Calculated properties

| Formula | Symmetry | System | Method | Remark | Result | experimental value |
|---|---|---|---|---|---|---|
| LaCoNiB2 | I-4m2 | - | SevenNet-0 (machine-learned potential) | - | bulk modulus 137 GPa | - |
| Ga₇P₃As₄ | R3m | - | GGA-PBEsol | - | transverse speed of sound in a polycrystal 3.117 km/s; elastic Debye temperature 369.9 K | - |
| Mg₂TaCu | I4/mmm | - | r²SCAN | - | density 7.096 g/cm³; mean distance to the nearest neighbour 2.754 Å; lattice constant a 4.299 Å; lattice constant c 14.84 Å; mean distance from the Ta site to its 4 nearest neighbours 2.661 Å | - |
| HfZr₃N | Pm3̄m | - | r²SCAN | - | density 8.216 g/cm³; mean distance to the nearest neighbour 2.464 Å; lattice constant a 4.550 Å; mean distance from the N site to its 6 nearest neighbours 2.275 Å | - |
| SnNiSb | F4̄3m | - | r²SCAN | - | density of states within about 0.2 eV of the Fermi level 0.568 states/eV per atom; mean Fermi velocity 7.163 10⁵ m/s; Drude plasma energy (mean over directions) 6.217 eV; resistivity times mean free path, ρλ (mean over directions) 9.628 10⁻¹⁶ Ω m² | - |
| Pd₂Au | Immm | - | AM05 | - | computed band gap 0.00 eV | - |
| CdSb-type zinc monoarsenide | - | at 4 GPa | r²SCAN | - | lowest optical phonon at the zone centre (negative if imaginary) 55.38 cm⁻¹; mean lattice thermal conductivity at 300 K 4.252 W/(m K); mean lattice thermal conductivity at 300 K with a single isotope of each element 4.278 W/(m K) | ZnAs (Pbca) at ambient pressure: thermal conductivity 2 W/(m K) (295 K, total conductivity measured at 2-400 K) |
| Cs₂CaS₂ | Ibam | - | GGA-PBEsol | - | volume 36.5 Å³/atom | - |
| BaPt3 | R-3m | -1.5% uniaxial strain along [11-20] | GGA-PBEsol | - | lowest optical phonon at the zone centre (negative if imaginary) 28.01 cm⁻¹ | - |
| chalcopyrite silver gallium sulfide | I4̄2d | -4.5% biaxial strain in the (001) plane, other dimensions held | r²SCAN | - | energy relative to the unstrained cell 46.48 meV/atom; mean in-plane stress, positive in tension -8.568 GPa | - |
| K₂InBiIBr₅ | P1 | - | GGA-PBEsol | - | energy of formation -1.22 eV/atom | - |
| Ba₃SSe₂ | Immm | - | GLLB-SC | doubtful | mean electron mass 0.45 m_e | - |
| CaAu₂Se₂ | P3̄m1 | - | r²SCAN | - | density 8.041 g/cm³; mean distance to the nearest neighbour 2.673 Å; lattice constant a 4.416 Å; lattice constant c 7.237 Å; mean distance from the Au site to its 7 nearest neighbours 2.968 Å | - |
| CdY₄Zn₂Al | R3̄m | - | PET-OMAD-S (machine-learned potential) | - | volume 23.0 Å³/atom | - |
| ordered Zn₀.₂₅Cd₀.₇₅Te | P3m1 | - | GGA-PBEsol | - | elastic constant C13 28.23 GPa; elastic constant C33 78.32 GPa; elastic constant C44 12.72 GPa; Poisson's ratio (Hill average) 0.341; longitudinal speed of sound in a polycrystal 3.285 km/s; transverse speed of sound in a polycrystal 1.615 km/s | - |
| VFe₃ | I4/mmm | - | GGA-PBEsol | doubtful | energy of formation -0.04 eV/atom | - |
| silver thiophosphate | P4̄3m | +0.5% biaxial strain in the (111) plane | PET-MAD-S 1.6 (machine-learned potential) | - | lowest optical phonon at the zone centre (negative if imaginary) 26.61 cm⁻¹ | - |
| Ba5CaGa2O2 | I4/mmm | - | r²SCAN | - | volume 30.3 Å³/atom | - |
| ScCuSi | P6₃/mmc | - | HSE | - | lowest optical phonon at the zone centre (negative if imaginary) -158.7 cm⁻¹ | - |
| ZnCd₃SeTe₃ | Pmm2 | - | r²SCAN | - | lowest optical phonon at the zone centre (negative if imaginary) 30.86 cm⁻¹ | - |
| Ba₂TiZrO₆ | Amm2 | - | rigid-ion Morse (force field) | doubtful | volume 13.9 Å³/atom | - |
| Zn₂Sn₂SSe₂Te | Pmm2 | - | HSE | - | volume 23.6 Å³/atom | - |
| GaBNP | P3m1 | -3.6% biaxial strain in the (0001) plane | LAK | - | hole mass (harmonic mean over directions) 0.374 m_e; energy relative to the unstrained cell 45.00 meV/atom; mean in-plane stress, positive in tension -17.71 GPa | - |
| SrAuSi₂P₃ | P2₁/m | - | r²SCAN | - | volume 22.4 Å³/atom | - |